First-principles data

CuBS2 [P-4m2, no. 115]
functional: r²SCANh
computed band gap: 1.56 eV
lab value: CuBS2 (I-42d): optical gap 3.61 eV (at an unstated temperature, by diffuse reflectance, on a powder)

ZnN2H4Te [P21, no. 4]
functional: PBE
computed band gap: 2.11 eV

CsFeO2 [Pnma, no. 62]
functional: PBE
computed band gap: 1.81 eV

LiCrF4 [P2/c]
functional: PBE
computed band gap: 1.74 eV

lithium aluminum selenide [I-42d, no. 122]
functional: DD-RSH-CAM with spin-orbit coupling
computed band gap: 4.59 eV
lab value: LiAlSe2 (Pna21): band gap 3.6 eV (powder, optical band gap)

SrCaMn2Ge2 [P4mm, no. 99]
functional: r²SCAN
computed band gap: 0.18 eV

LiPbOBr [Pnma, no. 62]
functional: DD-r²SCANH with spin-orbit coupling
computed band gap: 4.26 eV

Th3Pt3Bi4 [I-43d]
functional: HSE06
computed band gap: 1.07 eV

lead hexachloroplatinate [R-3m, no. 166]
functional: HSE06
computed band gap: 2.56 eV

TlU2Se6 [Immm]
functional: r²SCAN
computed band gap: 0.00 eV

Pt2PI [P-4m2, no. 115]
functional: HSE06
computed band gap: 0.17 eV

Cr2Si2O7 [P-31m]
functional: r²SCAN+U
computed band gap: 3.70 eV

Rb2Pt3O4 [Fmmm, no. 69]
functional: HSE06
computed band gap: 2.54 eV

ZrSiSb [Cmcm]
functional: r²SCAN
computed band gap: 0.00 eV

Hg2HfF6 [C2/c, no. 15]
functional: HSE06
computed band gap: 3.19 eV

Rb3BO3 [P-1]
functional: PBE
computed band gap: 1.80 eV

scandium fluoride [Pm-3m, no. 221]
functional: DD-RSH-CAM
computed band gap: 14.09 eV

LiBaNbO4 [I-4, no. 82]
functional: HSE06
computed band gap: 6.48 eV

Ag2Se [Cmce]
functional: HSE06
computed band gap: 0.00 eV
lab value: Ag2Se (P212121): band gap 0.07 eV (approximate)

CuPS [C2/c, no. 15]
functional: HSEsol
computed band gap: 1.41 eV

PbBe3O4 [P-62c, no. 190]
functional: HSE06
computed band gap: 4.43 eV

Na2FeO4 [Cmcm]
functional: r²SCAN+U
computed band gap: 1.84 eV

Hg3SO4 [P-1, no. 2]
functional: HSE06
computed band gap: 2.70 eV

Cs2Ba(O2)2 [Ibam, no. 72]
functional: HSE06
computed band gap: 4.30 eV

LaIrBH [P4/nmm]
functional: r²SCAN
computed band gap: 0.00 eV

TlAuS2 [P4/mbm, no. 127]
functional: HSE06
computed band gap: 0.58 eV

Sr3GeO4(O2) [P-42m]
functional: HSE06
computed band gap: 3.81 eV

La2Pt9B6 [P6/mmm, no. 191]
functional: PBE
computed band gap: 0.00 eV

UPtSi [Pnma], no spin
functional: r²SCAN
computed band gap: 0.00 eV

Tl2InGaSe4 [I-42m, no. 121]
functional: HSE06
computed band gap: 1.04 eV

BaMo3Te3 [P63/m, no. 176]
functional: r²SCAN
computed band gap: 0.00 eV

BaSrHf2O6 [Pmma, no. 51]
functional: G0W0 with spin-orbit coupling
computed band gap: 5.92 eV